Computed values

We ran DFT (r2SCAN) on ScCrB4 (space group Pbam, no. 55) and found that its B–B nearest-neighbor distance is 1.71 angstrom, its shortest Cr–B bond length is 2.22 angstrom and its shortest Sc–B bond length is 2.51 angstrom.
We ran DFT (r2SCAN) on CrSbTe (space group P213, no. 198) and found that its band gap pressure coefficient is 28.7 meV/GPa, its theoretical derivative of the band gap with respect to ln V is -1.86 eV, its theoretical dE_g^dir/d ln V is -1.54 eV, its volume scaling exponent of the magnetic moment is 0.60 and its bulk modulus B is 65.0 GPa.
We ran DFT (r2SCAN) on Zr5IrCu4 (space group P4/mmm, no. 123) and found that its mean Bader basin volume V_Bader of Zr is 15.1 Å³, its mean Bader basin volume V_Bader of Ir is 23.7 Å³ and its mean Bader basin volume V_Bader of Cu is 18.8 Å³.
We ran DFT (r2SCAN) on CuAg12Au3 (space group P4/mmm) and found that its N(E_F) with SOC is 0.26 per eV per atom.
We ran DFT (r2SCAN) on Rh2IrO6 (space group Pnnm, no. 58) and found that its shortest Ir–O bond length is 1.93 angstrom and its shortest Rh–O bond length is 1.98 angstrom.
We ran DFT (r2SCAN) on K2IF5 (space group P-1, no. 2) and found that its theoretical bandgap energy is 3.5 eV.
When La7In (space group Fm-3m) is calculated with DFT (r2SCAN), the optical reflectivity R at 450 nm is 70 %, the optical reflectivity R at 550 nm is 76 %, the optical reflectivity R at 633 nm is 73 % and the optical reflectivity R at 650 nm is 72 %.
We ran r²SCAN+U on Na4Mn2O5 (space group Fddd) and found that its absolute value of eQV_zz/h at the manganese nucleus is 24.3 MHz and its highest ν_NQR(Mn) is 6.66 MHz.
We ran DFT (r2SCAN) on SrInAlF6 (space group P312, no. 149) and found that its average volume per atom is 18 A^3/atom.
When La3Cu2Zn2Si4 (space group Immm) is calculated with DFT (r2SCAN), the ε_1 at 633 nm is 9.7 and the imaginary permittivity ε″ at 633 nm is 19.
When Y6CTe5 (space group C2/m) is calculated with hybrid DFT (HSE06), the theoretical bandgap energy is 0.0 eV.
When CrRu5 (space group Amm2, no. 38) is calculated with r²SCAN+SOC, the magnetocrystalline anisotropy constant is 0.17 MJ/m³ and the magnetocrystalline anisotropy (MCA) is 0.087 meV per magnetic atom.
We ran DFT (r2SCAN) on Sc3Zr3MnSb2 (space group P-62m, no. 189) and found that its N(E_F) with SOC is 0.58 per eV per atom.
We ran r²SCAN+U on Ba2MnTaO6 (space group I4/mmm, no. 139) and found that its mean Bader basin volume V_Bader of Ba is 21.0 Å³, its mean Bader basin volume V_Bader of Mn is 8.1 Å³, its mean Bader basin volume V_Bader of Ta is 8.9 Å³ and its mean Bader basin volume V_Bader of O is 12.6 Å³.
When Na2Yb2B2TeO10 (space group P21/c, no. 14) is calculated with hybrid DFT (HSE06), the theoretical min. direct gap is 4.86 eV.
We ran DFT (r2SCAN) on Co2FeGe (space group P4/mmm, no. 123) and found that its CIELAB lightness is 80, its colour parameter a* is -1, its CIE b* is 4 and its CIELAB chroma C* is 4.
We ran DFT (r2SCAN) on Rh3Zn2In2 (space group C2/m) and found that its Rh 4d PDOS at E_F (states/eV/Rh atom) is 0.53, its Zn 3d PDOS at E_F (states/eV/Zn atom) is 0.016, its In 5s PDOS at E_F (states/eV/In atom) is 0.072 and its In 5p PDOS at E_F (states/eV/In atom) is 0.30.
When LaRh2Al2 (space group I4/mmm, no. 139) is calculated with DFT (r2SCAN), the plasma frequency ω_p is 3.58 eV, the square root of the mean-square Fermi velocity is 4.52 ×10⁵ m/s, the resistivity–mean free path product (ρλ) is 18.4 ×10⁻¹⁶ Ω m², the minimum plasma frequency is 1.68 eV, the largest principal plasma frequency is 4.22 eV and the ρλ product along the best axis is 13.3 ×10⁻¹⁶ Ω m².
We ran r²SCAN+U+rVV10 on Hg3MnBr8 (space group R-3m, no. 166) and found that its mean Bader basin volume V_Bader of Hg is 20.7 Å³, its mean Bader basin volume V_Bader of Mn is 12.4 Å³ and its mean Bader basin volume V_Bader of Br is 33.9 Å³.
When C14H8Cd3N10S6 (space group P-1, no. 2) is calculated with r²SCAN+rVV10, the single-crystal elastic constant C44 is 7.5 GPa, the single-crystal elastic constant C55 is 9.3 GPa, the single-crystal elastic constant C66 is 7.5 GPa, the single-crystal elastic constant C14 is -2.2 GPa, the single-crystal elastic constant C15 is 0.7 GPa and the single-crystal elastic constant C16 is -1.8 GPa.
When Li3Ba2TaN4 (space group C2/c, no. 15) is calculated with DFT (r2SCAN), the conduction-band effective mass is 1.20 m_0.
In the lab, AgAlTe2 (I-42d) shows a band gap of 2.27 eV (300 K, room-temperature measurement quoted from Tell et al.) and a band gap of 2.27 eV (chalcopyrite, direct). When chalcopyrite silver aluminium telluride is calculated with GW (G0W0@r²SCAN), the theoretical min. direct gap is 2.31 eV, the QP renormalization factor Z_VBM is 0.78, the quasi-particle pole strength at the conduction band bottom is 0.80, the theoretical band gap including spin-orbit coupling is 2.16 eV and the theoretical direct gap E_g,dir with spin-orbit coupling included is 2.16 eV.
When Y3Zn2Ga9 (space group Immm) is calculated with DFT (r2SCAN), the V_zz at the Zn nucleus is -1.52 ×10²¹ V/m², the quadrupole asymmetry parameter for zinc is 0.76, the absolute value of eQV_zz/h at the zinc nucleus is 4.50 MHz and the highest ν_NQR(Zn) is 1.24 MHz.
We ran r²SCAN+U on rhombohedral lithium iron(III) phosphate and found that its mean Bader basin volume V_Bader of Li is 3.2 Å³, its mean Bader basin volume V_Bader of Fe is 7.5 Å³, its mean Bader basin volume V_Bader of P is 2.8 Å³ and its mean Bader basin volume V_Bader of O is 15.5 Å³.
When Pd9AgAl2 (space group P4/mmm, no. 123) is calculated with DFT (r2SCAN), the mean Bader basin volume V_Bader of Pd is 16.5 Å³, the mean Bader basin volume V_Bader of Ag is 15.0 Å³ and the mean Bader basin volume V_Bader of Al is 7.0 Å³.
When Ta3Al5 (space group Cmmm, no. 65) is calculated with DFT (r2SCAN), the theoretical band gap including spin-orbit coupling is 0.00 eV.
We ran DFT (r2SCAN) on CrFe5Pt6 (space group Cmmm) and found that its magnetic moment at the Cr site is -3.14 μ_B.
We ran DFT (r2SCAN) on Ca4Al6WO16 (space group I-4) and found that its mean Bader basin volume V_Bader of Ca is 13.3 Å³, its mean Bader basin volume V_Bader of Al is 3.5 Å³, its mean Bader basin volume V_Bader of W is 12.5 Å³ and its mean Bader basin volume V_Bader of O is 19.8 Å³.
We ran r²SCAN+U on KUO(PO4) (space group C2/c, no. 15) and found that its average volume per atom is 16 A^3/atom.
When SrLa2Co3O9 (space group P-1, no. 2) is calculated with r²SCAN+U, the mean Bader basin volume V_Bader of Sr is 15.1 Å³, the mean Bader basin volume V_Bader of La is 17.0 Å³, the mean Bader basin volume V_Bader of Co is 6.9 Å³ and the mean Bader basin volume V_Bader of O is 11.0 Å³.
We ran DFT (r2SCAN) on Zr2MoCu (space group P4/mmm, no. 123) and found that its single-crystal elastic constant C11 is 218 GPa, its single-crystal elastic constant C12 is 113 GPa, its single-crystal elastic constant C13 is 90.6 GPa, its single-crystal elastic constant C33 is 176 GPa, its single-crystal elastic constant C44 is 33.1 GPa and its single-crystal elastic constant C66 is 30.9 GPa.
We ran DFT (r2SCAN) on La2Rh4P3 (space group I-4m2) and found that its CIELAB lightness is 73, its colour parameter a* is 0.00, its CIE b* is -2 and its CIELAB chroma C* is 2.